Simulation summary

When ZrKF5 (P21/c, monoclinic) is calculated with PBE0, the volume is 16.9 Å³ per atom. As measured, ZrKF5 (P-1) has a volume of 13.64 Å³/atom (293 K, diffraction). When Mn6AlSi (C2/m) is calculated with r2SCAN, the volume is 13.2 Å³ per atom.